DFT results

MACE-MPA-0 (machine-learned potential) run on Pb2SSe (P21/m) finished: Voigt–Reuss–Hill shear modulus = 22.84 GPa, E_VRH = 58.82 GPa
DFT-PBE run on Tl3NbSe4 (#217), -1% biaxial strain in the (110) plane finished: average volume per atom = 32.2 Å³ per atom
MACE-MPA-0 (machine-learned potential) run on ScIn3O6 (#146), -2% uniaxial strain along [0001] finished: average volume per atom = 12.8 Å³ per atom
DFT-r2SCAN run on MnFePd2 (#47) (remark: doubtful: it includes the strain energy of another functional's geometry) finished: enthalpy of formation = -0.26 eV/atom
PBE+D3(BJ) run on nantokite (copper(I) chloride) finished: average volume per atom = 19.2 Å³ per atom [experimental value: volume 19.90 Å³/atom (diffraction)]
DFT-PBEsol run on SnZn3S4 (#65) finished: enthalpy of formation = -0.49 eV/atom
PET-OMat-S (machine-learned potential) run on LiInAuSn (F-43m) finished: average volume per atom = 21.1 Å³ per atom
vdW-DF-cx run on PbSnSbCl (R3m), +2% biaxial strain in the (0001) plane (remark: doubtful: the k-points may have missed a band edge, or a crossing of bands) finished: calculated bandgap energy = 0.15 eV
PET-OMAD-S (machine-learned potential) run on SnSi4C5 (#156), at 1.5 GPa finished: average volume per atom = 11.3 Å³ per atom
WC run on SnBiSbS4 (I-4m2) (remark: doubtful: it includes the strain energy of another functional's geometry) finished: enthalpy of formation = -0.29 eV/atom
DFT-r2SCAN run on B2 YZn (Pm-3m), +2% biaxial strain in the (111) plane, other dimensions held finished: DOS within ~0.2 eV of EF = 0.901 states/eV per atom, average electron speed at the Fermi level = 3.925 10⁵ m/s, strain energy = 8.659 meV/atom, average of the two in-plane principal stresses (tension taken as positive) = 2.963 GPa
AM05 run on In2GaAs3 (#8), Cm order (remark: doubtful: it includes the strain energy of another functional's geometry) finished: ΔE relative to the Imm2 configuration = 6.243 meV/atom
DFT-r2SCAN run on Re2CoB2 (#127) finished: enthalpy of formation = -0.22 eV/atom
PET-MAD-S 1.6 (machine-learned potential) run on W4Mo3 (#42), +2% uniaxial strain along [010], other dimensions held finished: strain energy = 7.033 meV/atom, uniaxial stress (tension positive) = 7.023 GPa
GW (G0W0 from PBE) run on Cu2GaAlO4 (P-3m1), on the lattice of Cu2InAlO4 finished: calculated bandgap energy = 1.87 eV [experimental value: unstrained CuAl0.5Ga0.5O2 (alloy, R-3m): band gap 2.84 eV (optical absorption)]
TPSS run on zinc-blende AlP (F-43m), +2.4% biaxial strain in the (110) plane, other dimensions held finished: strain energy = 14.70 meV/atom, average of the two in-plane principal stresses (tension taken as positive) = 4.552 GPa
PET-OMat-S (machine-learned potential) run on lithium antimonide (Li3Sb) (#225), on the lattice of Li3Bi finished: Voigt–Reuss–Hill shear modulus = 18.34 GPa, E_VRH = 43.49 GPa, c11 = 31.53 GPa, c12 = 18.82 GPa, c44 = 35.97 GPa
PBE+D3(BJ) run on MgCu3S2Se2 (#156) (remark: doubtful: it includes the strain energy of another functional's geometry) finished: enthalpy of formation = -0.42 eV/atom
DFT-PBE run on Mg3Al2N4 (#15), +3% biaxial strain in the (100) plane, other dimensions held finished: strain energy = 19.34 meV/atom, average of the two in-plane principal stresses (tension taken as positive) = 8.715 GPa
DFT-PBEsol run on In2GaAlO6 (#187), -0.5% biaxial strain in the (0001) plane finished: out-of-plane strain normal to (0001) = 0.453 %
PET-OMAD-S (machine-learned potential) run on yuanjiangite (AuSn), -1% uniaxial strain along [1-100] finished: average volume per atom = 22.4 Å³ per atom [experimental value: unstrained AuSn (P63/mmc): volume 22.35 Å³/atom (diffraction)]
MACE-MPA-0 (machine-learned potential) run on WC-type niobium nitride (#187), +1% uniaxial strain along [0001], other dimensions held finished: lowest zone-center optical phonon frequency (negative if imaginary) = 512.2 cm⁻¹
BLYP run on Rb3ScCl6 (#225) (remark: doubtful) finished: electron band mass = 2.95 mₑ
DFT-PBE run on Mg4Cr2Ag3 (#12) finished: calculated E_CBM − E_VBM over the mesh k-points only (may exceed the true Eg, taken as 0 if below 0.1 eV) = 0.00 eV
AM05 run on GeSi5N8 (#6) finished: directionally averaged hole effective mass (harmonic mean) = 1.078 mₑ
DFT-PBEsol run on Pt2Al9 (#14), +2.25% biaxial strain in the (001) plane finished: average volume per atom = 16.7 Å³ per atom
MACE-MPA-0 (machine-learned potential) run on Al2SbP (#166) finished: enthalpy of formation = -0.14 eV/atom
DFT-r2SCAN run on Si4GeSn3 (#8) (remark: doubtful: the gap is so narrow that the bands may be inverted) finished: directionally averaged hole effective mass (harmonic mean) = 0.105 mₑ
DFT-PBEsol run on ZrGe (Cmcm) finished: enthalpy of formation = -0.61 eV/atom
r²SCAN+rVV10 run on cinnabar mercury telluride finished: average volume per atom = 30.8 Å³ per atom [experimental value: HgTe (F-43m): volume 33.85 Å³/atom (diffraction)]
DFT-PBEsol run on ZrSiCSn (#156) (remark: doubtful: the cell's symmetry or starting geometry may have kept it from a lower structure) finished: DOS within ~0.2 eV of EF = 0.547 states/eV per atom
BLYP run on TiZrSe2Te2, nanosheet (remark: doubtful) finished: work function = 4.65 eV